Calculated properties

* La2ScInO6 (No. 14), -2.4% equibiaxial strain in (001): GGA-PBEsol lattice constant a 5.532 Å, lattice constant b 5.713 Å, lattice constant c 10.02 Å, density 6.726 g/cm³, mean distance to the nearest neighbour 2.130 Å, shortest distance from In to its first shell of neighbours 2.118 Å
* PdSeS (No. 29), -0.75% equibiaxial strain in (001): rVV10 lattice constant a 7.533 Å, lattice constant b 5.809 Å, lattice constant c 5.777 Å, density 5.714 g/cm³, mean distance to the nearest neighbour 2.316 Å, shortest distance from Pd to its first shell of neighbours 2.379 Å
* PbAsO3 (Fm-3m), at 4 GPa: GGA-PBEsol lattice constant a 7.849 Å, density 9.069 g/cm³, mean distance to the nearest neighbour 2.066 Å, shortest distance from Pb to its first shell of neighbours 2.777 Å, longest distance from Pb to its first shell of neighbours 2.777 Å, change in volume -2.297 %
* ScGaP2O8 (No. 81), +2% equibiaxial strain in (001): GGA-PBEsol lattice constant a 5.275 Å, lattice constant c 7.625 Å, density 2.385 g/cm³, mean distance to the nearest neighbour 1.599 Å, shortest distance from Sc to its first shell of neighbours 1.953 Å, longest distance from Sc to its first shell of neighbours 1.953 Å
* In2Ga3AlN6 (No. 156): GGA-PBE lattice constant a 3.319 Å, lattice constant c 16.31 Å, density 5.868 g/cm³, mean distance to the nearest neighbour 1.980 Å, shortest distance from N to its first shell of neighbours 1.897 Å, longest distance from N to its first shell of neighbours 2.200 Å
* TaRhS4, sheet: GGA-PBEsol lattice constant a 3.424 Å, lattice constant b 11.25 Å, mean distance to the nearest neighbour 2.369 Å, height between the outermost atoms 3.247 Å
* La4Mn3FeSi4 (I-42m): GGA-PBEsol lattice constant a 5.754 Å, lattice constant c 14.22 Å, density 6.266 g/cm³, mean distance to the nearest neighbour 2.571 Å
* PtPdNi2Si4 (No. 6), -1.2% equibiaxial strain in (001): GGA-PBE lattice constant a 5.343 Å, lattice constant b 3.407 Å, lattice constant c 5.949 Å, density 8.145 g/cm³, mean distance to the nearest neighbour 2.339 Å, shortest distance from Ni to its first shell of neighbours 2.315 Å
* Rb3NbSe4 (I-42m): GGA-PBE lattice constant a 7.378 Å, lattice constant c 13.76 Å, density 2.949 g/cm³, mean distance to the nearest neighbour 2.797 Å, shortest distance from Rb to its first shell of neighbours 3.385 Å, longest distance from Rb to its first shell of neighbours 3.506 Å
* hcp Ag, +1.5% equibiaxial strain in (0001): GGA-PBE lattice constant a 2.977 Å, lattice constant c 4.747 Å, density 9.831 g/cm³, mean distance to the nearest neighbour 2.930 Å, shortest distance from Ag to its first shell of neighbours 2.930 Å, longest distance from Ag to its first shell of neighbours 2.977 Å; vs experiment: unstrained Ag (Fm-3m): density 10.51 g/cm³ (hammered); unstrained Ag (P63/mmc): a = 2.93, c = 4.79 Å (diffraction)
* TaNbVN3 (No. 174), -1.5% equibiaxial strain in (0001): GGA-PBE lattice constant a 5.056 Å, lattice constant c 2.862 Å, density 9.614 g/cm³, mean distance to the nearest neighbour 2.044 Å, shortest distance from V to its first shell of neighbours 2.086 Å, longest distance from V to its first shell of neighbours 2.086 Å
* Zr4Co7Ge6 (Im-3m): GGA-PBE lattice constant a 7.879 Å, density 8.238 g/cm³, mean distance to the nearest neighbour 2.520 Å, shortest distance from Zr to its first shell of neighbours 2.786 Å, longest distance from Zr to its first shell of neighbours 2.838 Å